Simulation summary

| Formula | Symmetry | Case | Theory | Calculated smallest direct gap [eV] | lab value |
|---|---|---|---|---|---|
| CaPbTe2 | P4/mmm | - | optB88-vdW | 1.145 | - |
| TlPbIBr2 | #36 | - | PBEsol | 2.297 | - |
| Y2S3 (yttrium sulfide) | #206 | - | PBEsol | 2.038 | Y2S3 (monoclinic, P21/m): band gap 2.58 eV |
| α-strontium metasilicate | - | under biaxial strain of -0.5% in the (010) plane | HSE06 | 6.502 | - |
| ZnGa2Se4 (zinc gallium selenide) | #227 | - | evGW0@r²SCAN | 1.698 | ZnGa2Se4 (defective stannite, I-42m): band gap 2.44 eV (single crystal, 0 K, temperature-dependent optical absorption) |
| Cs2Rb2Au2PAs | #6 | - | RS-DDH | 1.657 | - |
| Ba2HgP2 | #36 | - | HSE06 | 0.988 | - |
| Ca3Cu2Cd2P4 | #164 | - | evGW0@r²SCAN | 1.370 | - |